First-principles data

We ran r2SCAN on the (11-20) facet of ordered Hg0.8Zn0.2Te (R3m) (4.5 Å film) and found that its average distance from each atom to its closest neighbor is 2.710 Å, its separation of the film's two opposite outermost atomic planes is 2.898 Å and its closest atom–atom distance is 2.571 Å.

We ran MACE-MPA-0 (machine-learned potential) on ordered Zr0.5Ti0.5N (Pmmn) and found that its atomic volume is 11.0 Å³/atom.

When the (001) surface of BaPtAs (P213) (13.4 Å film) is calculated with PET-OMAD-S (machine-learned potential), the surface formation energy is 0.75 J/m².

We ran WC on the (001) facet of rock salt hafnium mononitride (Fm-3m) (9.0 Å film) and found that its N(E) within ~0.2 eV of EF is 0.420 states/eV per atom.

When PdPtGeSi (Pm) is calculated with LAK (remark: doubtful: it includes the strain energy of another functional's geometry), the E_f is -0.38 eV/atom.

When a neutral Si vacancy in TaSiAs (P4/nmm) (24-atom cell) is calculated with PBE, the mean outward NN displacement Δr around the defect is -0.024 Å and the maximum change in position of a host atom is 0.087 Å.

We ran PBEsol on the (11-20) surface of Ga2PAs (P3m1) (7.8 Å film) and found that its CBM depth below vacuum is 3.88 eV.

In experiments on Ga0.5Al1.5O3 (alloy, R-3c), the band gap is 7.88 eV (film, XPS energy-loss onset). We ran PBE0@PBE on the V(O)⁰ defect (site 2 of 2) in ordered Ga0.5Al1.5O3 (R3) (40-atom cell) and found that its theoretical maximum bandgap in the neighbourhood of the Fermi energy is 5.676 eV and its theoretical gap between the highest occupied and lowest unoccupied levels is 5.676 eV.

We ran r2SCAN on the (100) surface of HfSnO4 (Cmmm) (10.2 Å film) and found that its E_vac − E_VBM is 7.55 eV.

When the (100) surface of Ga5AsSb4 (Imm2) (6.5 Å film) is calculated with WC (remark: doubtful: it includes the strain energy of another functional's geometry), the surface formation energy is 0.60 J/m².

We ran PW91 on the Cd(Ga) defect in A15 Nb3Ga (25% Cd) and found that its N(E) within ~0.4 eV of EF is 1.201 states/eV per atom.

When an ultrathin sheet of ordered Sn0.5Ge0.5Se (P2_1/m) (1 layer) is calculated with PBE0@PBE, the theoretical E_gap is 1.86 eV.

We ran PBEsol on AlBPN (I212121) and found that its E_f is -0.50 eV/atom.

We ran HSEsol on the V(Te)⁰ defect (next to 1 Bi and 2 Sb) in a sheet of BiSbTe3 (20-atom cell) and found that its theoretical maximum bandgap in the neighbourhood of the Fermi energy is 0.545 eV and its theoretical gap between the highest occupied and lowest unoccupied levels is 0.416 eV.

We ran PBE+D3(BJ) on TaZrS4 (P2/m) and found that its average bond length from S to its 3 closest atoms is 2.510 Å.

When ordered Hf0.5Zr0.5SiC2 (Cm) is calculated with PBEsol, the conduction-band effective mass is 0.69 m_0.